Within DFT (r2SCAN), Ca2 O3 Sr1 (No. 164) (at 3 GPa) is found to have a length of lattice vector a of 3.443 Å, a c of 8.463 Å, a calculated density of 4.123 g/cm3, a mean distance to the closest neighbouring atom of 2.421 Å, a minimum first-shell coordination distance d_min of Ca of 2.404 Å and a maximum first-shell Ca–neighbour separation r_max of 2.404 Å.
Within DFT (r2SCAN), Ga1 Nb1 O4 (No. 12) ((001) in-plane biaxial strain of -0.75%) is found to have a length of lattice vector a of 12.40 Å, a b-axis lattice constant of 3.766 Å, a c of 6.657 Å, a calculated density of 5.087 g/cm3, a mean distance to the closest neighbouring atom of 1.878 Å and a minimum first-shell coordination distance d_min of O of 1.795 Å. Measurements on Ga1 Nb1 O4 (C2/m) find a = 12.66, b = 3.792, c = 6.615 Å (diffraction, on the paper's own axes).
Ge2 N4 Zr1 (No. 160) was studied in DFT (r2SCAN), where its length of lattice vector a equals 6.028 Å, its c equals 15.18 Å, its calculated density equals 6.099 g/cm3 and its mean distance to the closest neighbouring atom equals 1.972 Å.
Within DFT (r2SCAN), ordered In₀.₂₅Al₀.₇₅P₀.₂₅As₀.₇₅ (No. 25) (at 8 GPa) is found to have a length of lattice vector a of 3.935 Å, a b-axis lattice constant of 3.935 Å, a c of 11.12 Å, a calculated density of 4.355 g/cm3, a mean distance to the closest neighbouring atom of 2.385 Å and a minimum first-shell coordination distance d_min of As of 2.378 Å.
Within DFT (r2SCAN), beta-MoB₂ (No. 166) is found to have a length of lattice vector a of 3.014 Å, a c of 20.86 Å, a calculated density of 7.136 g/cm3 and a mean distance to the closest neighbouring atom of 1.934 Å. Measurements on MoB2 (R-3m) find a = 3.012, c = 20.94 Å (powder XRD) and a density of 7.12 g/cm³ (rhomb).
O5 Ta2 (No. 65) ((100) in-plane biaxial strain of +3.6%) was studied in hybrid DFT (HSE06), where its length of lattice vector a equals 3.743 Å, its b-axis lattice constant equals 13.49 Å, its c equals 3.988 Å, its calculated density equals 7.288 g/cm3, its mean distance to the closest neighbouring atom equals 1.953 Å and its minimum first-shell coordination distance d_min of O equals 1.916 Å. Experimentally, unstrained O5 Ta2 (phase not stated) has a density of 8.2 g/cm³ (given as specific gravity).
Within DFT (PBEsol), Al3 As1 P2 (No. 119) ((110) in-plane biaxial strain of -0.5%) is found to have a length of lattice vector a of 3.919 Å, a c of 16.53 Å, a calculated density of 2.851 g/cm3, a mean distance to the closest neighbouring atom of 2.385 Å, a minimum first-shell coordination distance d_min of Al of 2.375 Å and a maximum first-shell Al–neighbour separation r_max of 2.434 Å.
Nb2VRh (P4/mmm) was studied in DFT (r2SCAN), where its length of lattice vector a equals 3.156 Å, its c equals 6.314 Å, its calculated density equals 8.969 g/cm3, its mean distance to the closest neighbouring atom equals 2.717 Å, its minimum first-shell coordination distance d_min of V equals 2.701 Å and its maximum first-shell V–neighbour separation r_max equals 2.701 Å.
Ge2 In1 (No. 12) was studied in DFT (PBEsol), where its length of lattice vector a equals 4.590 Å, its b-axis lattice constant equals 4.674 Å, its c equals 6.212 Å, its calculated density equals 6.916 g/cm3, its mean distance to the closest neighbouring atom equals 2.873 Å and its angle between the a and c axes of the conventional cell equals 110.4 degrees.
Within DFT (r2SCAN), ordered Ga₀.₂₅Al₀.₇₅P₀.₅Sb₀.₅ (No. 115) is found to have a length of lattice vector a of 4.120 Å, a c of 11.56 Å, a calculated density of 3.861 g/cm3, a mean distance to the closest neighbouring atom of 2.492 Å, a minimum first-shell coordination distance d_min of P of 2.424 Å and a maximum first-shell P–neighbour separation r_max of 2.431 Å.
K2TeCl4I2 (I4/mmm) (at 4.5 GPa) was studied in DFT (r2SCAN), where its length of lattice vector a equals 6.956 Å, its c equals 10.67 Å, its calculated density equals 3.869 g/cm3, its mean distance to the closest neighbouring atom equals 2.802 Å and its average distance from the K site to its 12 nearest neighbors equals 3.580 Å.
Be3 Cd1 S3 Se1 (No. 25) (uniaxially strained by -3% along [100]) was studied in hybrid DFT (HSE06), where its length of lattice vector a equals 3.503 Å, its b-axis lattice constant equals 3.615 Å, its c equals 10.79 Å, its calculated density equals 3.824 g/cm3, its mean distance to the closest neighbouring atom equals 2.178 Å and its minimum first-shell coordination distance d_min of Cd equals 2.496 Å.